First-principles data

fergusonite TaLuO$_{4}$ (C2/c, monoclinic) by r2SCANh -> net magnetic moment μ 0.00 μB/atom
orthorhombic Pd$_{8}$PrB (Cmmm, orthorhombic) by r2SCAN+rVV10 -> enthalpy of formation -0.36 eV atom⁻¹
tetragonal W$_{6}$TaGe (P4/mmm, tetragonal), no spin by DFT-r2SCAN -> enthalpy of formation 0.12 eV atom⁻¹
monoclinic LuB$_{3}$O$_{6}$ (P2$_{1}$, monoclinic) by DFT-PBE -> calculated minimum direct energy gap 5.36 eV
orthorhombic LiNH$_{3}$Br (Pmn2$_{1}$, orthorhombic) by r2SCAN+rVV10 -> exfoliation energy (E$_{exf}$) 20.9 meV Å⁻²
monoclinic CrP$_{2}$O$_{7}$ (C2, monoclinic) by r2SCAN+rVV10 -> lowest energy among non-FM spin configurations, referenced to FM 11 meV per magnetic atom
orthorhombic MoAcO$_{3}$ (Pnma, orthorhombic) by r2SCAN+U -> crystallographic density D$_{x}$ 8.75 g/cm3, energy relative to competing phases -105 meV per atom
rhombohedral Fe$_{2}$Ba$_{2}$O$_{5}$ (R-3m, rhombohedral) by r2SCAN+U -> largest local moment 3.56 μ_B, magnetisation μ$_{0M}$ 0.00 T, lowest energy among non-FM spin configurations, referenced to FM -258.3 meV per magnetic atom [experiment: BaFeO2.5 (monoclinic vacancy-ordered perovskite, P21/c): ordered moment = 3.8 μB (for Fe, 300 K, neutron powder diffraction)]
tetragonal FeKSe$_{2}$ (I-42d, tetragonal) by r2SCAN+rVV10 -> average volume per atom 27.9 Å³ per atom
triclinic PbK$_{4}$O$_{4}$ (P-1, triclinic) by DFT-r2SCAN -> net magnetic moment μ 0.00 μB/atom
tetragonal YSe$_{2}$ (P4/nmm, tetragonal) by DFT-PBE -> average volume per atom 23.1 Å³ per atom
monoclinic Zn$_{4}$Na$_{2}$O$_{5}$ (C2/m, monoclinic) by DFT-r2SCAN -> enthalpy of formation -1.60 eV atom⁻¹
rhombohedral WNiCd$_{2}$O$_{6}$ (R-3, rhombohedral) by r2SCAN+U -> enthalpy of formation -1.68 eV atom⁻¹
monoclinic ReMn$_{2}$NiO$_{6}$ (P2$_{1}$/c, monoclinic) by r2SCAN+U -> net magnetic moment μ 0.00 μB/atom
orthorhombic SrBr$_{2}$O$_{6}$ (Fdd2, orthorhombic) by DFT-r2SCAN -> crystallographic density D$_{x}$ 3.90 g/cm3, energy relative to competing phases 100 meV per atom, cohesion energy 3.11 eV atom⁻¹
orthorhombic Hf$_{2}$SrRaO$_{6}$ (Pmma, orthorhombic) by DFT-HSE06 -> calculated energy band gap 5.35 eV